First-principles data

Formula & Symmetry & Case & Theory & Remark & Result & experiment \\
\hline
alpha-Ca & - & (111) biaxial strain, ε = +1% & MEAM (force field) & - & energy relative to the unstrained cell 0.907 meV/atom; mean in-plane stress, positive in tension 0.327 GPa & - \\
rhombohedral NaInSe$_{2}$ & R-3m & - & PBE & - & computed smallest direct gap 1.339 eV & - \\
hexagonal MoZr$_{3}$N$_{4}$ & P-6m2 & - & PET-OMAD-S (machine-learned potential) & - & bulk modulus 255 GPa & - \\
cubic CoAl & Pm-3m & at the lattice parameters of IrAl & PBEsol & - & mean distance to the nearest neighbour 2.589 Å; mean distance from the Co site to its 8 nearest neighbours 2.589 Å & - \\
Zn2SSe & P-4m2 & +4.5% biaxial strain in the (001) plane, other dimensions held & PBEsol & doubtful & static permittivity 11.2 & - \\
tetragonal WCo$_{2}$Ag & P4/mmm & - & r2SCAN & - & density of states within about 0.2 eV of the Fermi level 1.174 states/eV per atom; mean Fermi velocity 2.117 10⁵ m/s & - \\
AlB2-type TaB$_{2}$ & P6/mmm & under +3.6% shear between [1-100] and [0001] & r2SCAN & - & phonon-limited resistivity at 300 K 12.8 μΩ cm & unstrained TaB2 (P6/mmm): resistivity 37.4 μΩ cm (298 K, probably sintered sample) \\
CrB-type NbB & Cmcm & - & PBEsol & - & phonon-limited resistivity at 300 K 9.0 μΩ cm & resistivity 64.5 μΩ cm (CrB type, 298 K) \\
rock-salt CsCl & - & - & LDA & - & computed smallest direct gap 4.644 eV & CsCl (Pm-3m): band gap 8.3 eV \\
antifluorite Rb$_{2}$O & - & - & PBEsol & - & Poisson's ratio (Hill average) 0.336; longitudinal speed of sound in a polycrystal 3.120 km/s; transverse speed of sound in a polycrystal 1.549 km/s; elastic Debye temperature 177.2 K & - \\
CsCl-type RbBr & - & - & PET-OMAD-S (machine-learned potential) & - & shear modulus (Hill average) 9.55 GPa; Young's modulus (Hill average) 24.08 GPa; elastic constant C11 36.06 GPa; elastic constant C12 7.16 GPa; elastic constant C44 7.19 GPa; Poisson's ratio (Hill average) 0.261 & RbBr (Fm-3m): shear modulus 6.46 GPa, Poisson's ratio 0.296 (298 K, adiabatic, Hill average of single-crystal elastic constants, ultrasonic); RbBr (NaCl structure, Fm-3m): Young's modulus 16.71 GPa (polycrystal, 298 K, Voigt-Reuss-Hill average of single-crystal constants, from single-crystal elastic constants) \\
zinc-blende AlP & - & (001) biaxial strain, ε = -4.5% & GW (G0W0 from PBE) & - & computed smallest direct gap 4.006 eV & unstrained AlP (zincblende, F-43m): smallest direct gap 3.63 eV (4 K, optical) \\
rock-salt AgCl & - & - & GFN1-xTB (tight binding) & - & volume 21.7 Å³/atom & volume 21.33 Å³/atom (diffraction) \\
tetragonal TaRuRhTi & P4mm & - & PBEsol & - & volume 14.9 Å³/atom & - \\
tetragonal NbRu$_{2}$Al & P4/mmm & - & PBEsol & - & lattice constant a 3.080 Å; lattice constant c 6.053 Å; density 9.313 g/cm³; mean distance to the nearest neighbour 2.642 Å & - \\
cubic Ta$_{3}$V & Fm-3m & - & LDA & - & density of states within about 0.4 eV of the Fermi level 1.359 states/eV per atom; energy of mixing from V and Ta in the Im-3m structure 46.30 meV/atom & - \\
InP & - & - & PBE+D3(BJ) & - & volume 25.4 Å³/atom & volume 25.41 Å³/atom (diffraction) \\
TaNi3 & I4/mmm & on the lattice of TaGa3 & r2SCAN & - & density of states within about 0.2 eV of the Fermi level 0.514 states/eV per atom; mean Fermi velocity 3.636 10⁵ m/s; largest spin moment on one atom 0.079 μB & - \\
CuAu-type InGaP$_{2}$ & - & (001) biaxial strain, ε = -1.5% & PET-OMat-S+D3(BJ) (machine-learned potential) & - & energy relative to the unstrained cell 3.401 meV/atom; mean in-plane stress, positive in tension -1.642 GPa & - \\
defect chalcopyrite ZnGa2Se4 & I-4 & - & PBE & - & computed band gap 1.39 eV & band gap 2.2 eV (defect chalcopyrite, 298 K, approximate) \\
hexagonal Hf$_{3}$AlB$_{8}$ & P6/mmm & - & PET-OMAD-S (machine-learned potential) & - & energy of formation -0.77 eV/atom & - \\
trigonal CaBe$_{2}$As$_{2}$ & P-3m1 & - & GW (G0W0 from PBE) & - & computed smallest direct gap 2.402 eV & - \\
ScAg2In & Fm-3m & - & PBEsol & - & density 8.372 g/cm³; mean distance to the nearest neighbour 2.892 Å; lattice constant a 6.679 Å; mean distance from the In site to its 8 nearest neighbours 2.892 Å & a = 6.72 Å (diffraction) \\
tetragonal InAl$_{3}$P$_{2}$As$_{2}$ & P-4m2 & - & PBE+D3(BJ) & - & mean electron mass 0.36 m_e & - \\